Task: estimate the HSE06+D3 result for orthorhombic ZrGeTe4 (Cmc2_1).
Answer: mean atomic volume 27.3 Å³/atom
Measurements on it find a volume of 29.04 Å³/atom (150 K, diffraction).

Task: estimate the r2SCAN, harmonic result for Ti2CSb (P63/mmc).
Answer: min. optical phonon freq. at Γ (DFT-r2SCAN, neg. if imag.) 80 cm⁻¹, r2SCAN frequency of the highest-lying Γ phonon before the LO-TO correction 586 cm⁻¹, r2SCAN minimum phonon frequency ω_min over cell-doubling modes (< 0 if imaginary) 48 cm⁻¹, max. imag. phonon freq. (r2SCAN, listed as negative, 0 if none) 0 cm⁻¹, highest frequency in the r²SCAN phonon dispersion 586 cm⁻¹ and first moment of the normalized r2SCAN phonon density of states 288 cm⁻¹

Task: estimate the r2SCAN result for phi-Mn3Al10.
Answer: largest local moment 2.34 μB, saturation magnetisation μ_0M_s 0.00 T, absolute DOS spin polarization at E_F 0.00 % and energetic preference for ferromagnetism over the lowest-lying alternative ordering -33 meV per magnetic atom

Task: estimate the r2SCAN+U result for triclinic Fe4(P4O13)(PO4)(P2O7) (P-1).
Answer: modulus of rigidity 42 GPa and Young modulus 109 GPa

Q: What does r2SCAN give for the (111) surface of TaVC (P2/m)?
A: The E_surf is 2.61 J/m².

Task: estimate the r2SCAN result for Ba2Ag4Cd5 (Fmmm).
Answer: mean atomic volume 26.0 Å³/atom

Task: estimate the optB86b-vdW result for trigonal zirconium(IV) molybdate (P-3m1).
Answer: formation enthalpy -2.47 eV/atom

Q: What does r2SCAN give for ZrNb5C5 (C2/m)?
A: The mean atomic volume is 12.4 Å³/atom.

Q: What does r2SCAN give for rhombohedral Zn2In2O5 (R3m)?
A: The E_b (hydrogenic donor) is 17.1 meV, the a_B* of a hydrogen-like donor is 30.9 Å and the ε_static (point-charge screening) is 13.6.

Task: estimate the r2SCAN+U result for NbV3O8 (P2/m).
Answer: B_0 217 GPa

Task: estimate the r2SCAN result for C14 ZrV2.
Answer: largest local moment 1.41 μB, saturation magnetisation μ_0M_s 0.23 T and absolute DOS spin polarization at E_F 15 %

Task: estimate the r2SCAN+rVV10 result for the hexagonal PdBi (20-21) surface (P6_3/mmc) (remark: perhaps lowered by a distortion).
Answer: E_surf 0.91 J/m²

Q: What does PBEsol give for orthorhombic Ba2Ca3Mg2 (Cmmm)?
A: The weighted surface energy of the Wulff shape is 0.40 J/m², the percentage area of the main crystallographic form in the equilibrium habit is 42 %, the Wulff shape flatness is 1.712, the crystal elongation from the Wulff construction is 1, the equilibrium crystal shape (ECS) sphericity Ψ is 0.86 and the energy of formation of a 5 nm nanocrystal is 0.129 eV/atom.

Q: What does HSE06 give for tetragonal double perovskite Sr2GaSbO6?
A: The formation enthalpy is -2.28 eV/atom.

Q: What does RPA, on RPBE's structures give for the monoclinic Ga2Al3O8 (111) surface (C2/m) (sites: 1)?
A: The H adsorption energy (RPA) is -2.82 eV.

Task: estimate the r2SCAN+rVV10 result for monoclinic CsTmBr4 (C2/c) (remark: 4f moments left out).
Answer: net spin moment 0.00 μB per atom